DFT results

HSE06 predicts that ilmenite-type MnSnO3 (space group R-3) (+3% biaxial strain in the (0001) plane, other dimensions held) has a largest spin moment on one atom of 4.591 μB.

PBE+U gives CsCrAs2O7 (space group P-1) a largest spin moment on one atom of 2.920 μB.

r2SCAN gives orthorhombic RbNaMnO₂ (space group Cccm, no. 66) a largest spin moment on one atom of 4.320 μB.

PBE gives monoclinic FeTaO₄ (space group P2₁/c, no. 14) (ε_[100] = -1.2%, uniaxial) a largest spin moment on one atom of 3.831 μB, an energy relative to the unstrained cell of 1.007 meV/atom and a uniaxial stress, positive in tension of -2.100 GPa. As measured, unstrained FeTaO4 (P42/mnm) has an ordered moment of 2.96 μB (for Fe, 77 K).

r2SCAN predicts that Ca4ScV2O9 (space group Fmm2) has a largest spin moment on one atom of 1.410 μB.

PBE predicts that rhombohedral NiO (space group R-3m, no. 166) has a largest spin moment on one atom of 1.341 μB. When NiO (R-3m) is measured, the ordered moment is 1.8 μB (NaCl type, rhombohedrally distorted, for Ni).

LDA+U predicts that monoclinic TiCu₃O₄ (space group P2/m, no. 10) has a largest spin moment on one atom of 0.684 μB.

PBE predicts that orthorhombic CdMnTe₂ (space group Cmmm, no. 65) ((100) in-plane biaxial strain of +2%) has a largest spin moment on one atom of 4.088 μB, an energy relative to the unstrained cell of 5.506 meV/atom and a mean in-plane stress, positive in tension of 1.565 GPa.

PBEsol gives rhombohedral MnTi₂SnO₆ (space group R3, no. 146) ((0001) in-plane biaxial strain of -1%) a largest spin moment on one atom of 4.266 μB, an energy relative to the unstrained cell of 2.747 meV/atom and a mean in-plane stress, positive in tension of -3.494 GPa.

RPBE gives tetragonal La₂NiTiO₆ (space group P4/mmm, no. 123) (remark: doubtful) a largest spin moment on one atom of 0.461 μB. When La2NiTiO6 (P21/c) is measured, the ordered moment is 2.05 μB (for Ni, 1.5 K, neutron powder diffraction).

PBE predicts that MnGa2Se4 (space group I-42m) has a largest spin moment on one atom of 4.177 μB. As measured, MnGa2Se4 (I-4) has an ordered moment of 4.8 μB (for Mn, neutron powder diffraction at 4.2 and 3 K).

r2SCAN+rVV10 gives LiNiP2O7 (space group C2) (+1.6% biaxial strain in the (100) plane) a largest spin moment on one atom of 1.036 μB.

HSE06 gives orthorhombic CrTaO₄ (space group Cmmm, no. 65) ((001) in-plane biaxial strain of -3%) a largest spin moment on one atom of 2.867 μB.

PBE+D3+U predicts that cubic TmCd (space group Pm-3m, no. 221) has a largest spin moment on one atom of 1.385 μB.

r2SCAN predicts that orthorhombic V₃MnO₄F₄ (space group Ama2, no. 40) has a largest spin moment on one atom of 4.080 μB.

r2SCAN predicts that orthorhombic NiGaAlO₄ (space group Imma, no. 74) has a largest spin moment on one atom of 1.700 μB.

HSE06 predicts that orthorhombic MgMnF₄ (space group Cmmm, no. 65) (keeping the MgCoF₄ lattice) has a largest spin moment on one atom of 4.639 μB.

LAK gives rhombohedral LaBi₂FeO₆ (space group R3, no. 146) (5 GPa) a largest spin moment on one atom of 4.114 μB.

PBEsol+U predicts that BaCoSO (space group Cmcm) (-1% biaxial strain in the (100) plane) has a largest spin moment on one atom of 2.615 μB. When unstrained BaCoSO (orthorhombic, BaZnSO type, Cmcm) is measured, the ordered moment is 3.017 μB (single crystal, for Co, 100 K, neutron Laue diffraction refinement).

r2SCAN predicts that rhombohedral BiFeO₃ (space group R3c, no. 161) (remark: not the ground state) has a largest spin moment on one atom of 3.927 μB. Experiment gives BiFeO3 (R3c) an ordered moment of 3.7 μB (perovskite, for Fe, neutron diffraction).

PBE+U predicts that trigonal Ba₃Ru₂CoO₉ (space group P-3m1, no. 164) has a largest spin moment on one atom of 2.750 μB.

PBE gives rhombohedral Bi₂FeAlO₆ (space group R3, no. 146) (sheared by +3.38% between the [0001] and [11-20] axes) a largest spin moment on one atom of 4.146 μB.

LDA predicts that cubic CuAlCr₄S₈ (space group F-43m, no. 216) ((001) in-plane biaxial strain of +1.5%) has a largest spin moment on one atom of 2.661 μB. In experiments on unstrained CuAlCr4S8 (F-43m), the ordered moment is 2.2 μB (for Cr, 2 K, powder neutron diffraction).

r2SCAN gives triclinic Sr₄CrMo₂O₁₂ (space group P1, no. 1) a largest spin moment on one atom of 2.000 μB.

PBE gives orthorhombic Lu₃Fe₄Sn₄ (space group Immm, no. 71) a largest spin moment on one atom of 2.290 μB.

PBE+U predicts that Rb3CrF6 (space group Fm-3m) has a largest spin moment on one atom of 2.910 μB.

PBE gives tetragonal Ba₃Co₄Ge₁₆ (space group I4/mmm, no. 139) a largest spin moment on one atom of 0.000 μB.

PBEsol gives inverse Heusler Mn2CoAl (space group F-43m) (+2.4% biaxial strain in the (001) plane, other dimensions held) (remark: doubtful) a largest spin moment on one atom of 2.604 μB, an energy relative to the unstrained cell of 15.32 meV/atom and a mean in-plane stress, positive in tension of 8.670 GPa.

PBE predicts that CaNiSb (space group I41md) has a largest spin moment on one atom of 0.000 μB.

r2SCAN gives Mn2Sb2Ga2O9 (space group Pbam) a largest spin moment on one atom of 3.700 μB.

PBEsol gives a free-standing 2D crystal of Zn₃CoBr₈ a largest spin moment on one atom of 2.411 μB.

LDA gives tetragonal CuSn₂ZnO₄ (space group P4/nmm, no. 129) a largest spin moment on one atom of 0.002 μB.